## Rb2TlRhF6 (space group No. 225)
PBEsol+DMFT results
largest long-lived d-shell local moment in the paramagnetic state: 0.037 Bohr magnetons
max. d-shell μ_inst: 0.820 Bohr magnetons

## AlPSe4 (space group I-4)
DFT-HSE06 results
computed Eg: 2.33 eV

## Mg2SeI2 (space group No. 164)
r2SCAN+D4 results
formation energy from the elements: -1.45 eV atom⁻¹

## RuCuAl2 (space group No. 8)
SevenNet-0 (machine-learned potential) results
remark: doubtful: it relaxed to a cell whose proportions differ from the given one's by over 8%
formation energy from the elements: -0.53 eV atom⁻¹

## AgBiSe (space group No. 62)
DFT-PBEsol results
bulk elastic modulus: 34 GPa

## Cs3TlF4 (space group No. 160), -1% biaxial strain in the (0001) plane
GW (G₀W₀@r2SCAN) results
computed Eg: 6.67 eV

## MgYNO (space group No. 26)
r2SCAN+D3(BJ)-ATM results
lowest optical-branch frequency at the BZ center (negative for an imaginary mode): 112.2 cm^-1
mean electronic dielectric constant ε∞: 4.574
n∞ (orientational average): 2.139

## Ta2V3Al (space group No. 166)
BEEF-vdW results
volume per atom: 15.3 A^3/atom

## La3LuAu4O4 (space group I4mm)
DFT-HSE06 results
formation energy from the elements: -2.26 eV atom⁻¹

## Ag3Ga (space group No. 221)
optB88-vdW results
average DOS within approximately ±0.2 eV of the Fermi level: 0.337 states/eV per atom
average vF: 10.59 10⁵ m/s

## MoPt (space group P4/mmm)
DFT-PBEsol results
average DOS within approximately ±0.2 eV of the Fermi level: 0.888 states/eV per atom
average vF: 4.547 10⁵ m/s

## CoAsS (space group Pmn21), +3.6% shear strain between [010] and [001]
DFT-HSE06 results
computed Eg: 0.80 eV
experimental value: unstrained CoAsS (cobaltite, Pca21): band gap = 0.75 eV (298 K)

## hexagonal molybdenum monophosphide, -2% biaxial strain in the (11-20) plane
DFT-HSE06 results
computed Eg: 0.00 eV
experimental value: unstrained MoP (P-6m2): band gap = 0 eV (a metal, no gap)

## Ni4MgSb (space group No. 12)
DFT-r2SCAN results
average of the 12 shortest interatomic distances from the Mg site: 2.658 Å

## Ti3Co (space group P63/mmc), on the lattice of Ti3Ga
DFT-r2SCAN results
computed Eg: 0.00 eV
experimental value: unstrained Ti3Co (phase not stated): band gap = 0 eV (a metal, no gap)

## IrGe2 (space group No. 58)
DFT-HSE06 results
average DOS within approximately ±0.2 eV of the Fermi level: 0.283 states/eV per atom
Hill-averaged shear modulus GH: 81.25 GPa
Young's modulus (Voigt–Reuss–Hill average): 208.1 GPa
VRH Poisson's ratio: 0.281
longitudinal sound velocity vl (polycrystalline): 4.919 km/s
polycrystalline shear wave velocity: 2.717 km/s